[DFT (LDA)] Sn4TeS3Se4 (P3m1): calculated direct band gap = 0.599 eV
[DFT (PBE)] Be3CdS2Se2 (P3m1), P = 8 GPa: calculated direct band gap = 0.966 eV
[MS2] ordered MoSe1.75S0.25, atomically thin sheet, both in-plane lattice constants changed by +1%: calculated direct band gap = 1.483 eV
[PBE0@PBE] AlGaO3 (Cm): calculated direct band gap = 5.597 eV; vs measured: AlGaO3 (alloy, R-3c): band gap = 6.45 eV (film, XPS energy-loss onset)
[HSE06@PBE] NaI (sodium iodide) (Fm-3m), (110) biaxial strain, ε_∥ = +2.4%, ε_⊥ = 0: calculated direct band gap = 4.455 eV; vs measured: unstrained NaI (Fm-3m): band gap = 5.9 eV
[hybrid DFT (HSE06)] HfO8Si2Ti (I-4m2), at the lattice parameters of HfSnSi2O8: calculated direct band gap = 4.084 eV
[r²SCAN+rVV10] defect chalcopyrite cadmium gallium telluride: calculated direct band gap = 1.424 eV
[DFT (PBE)] Na2S (sodium sulphide) (Pnma): calculated direct band gap = 2.164 eV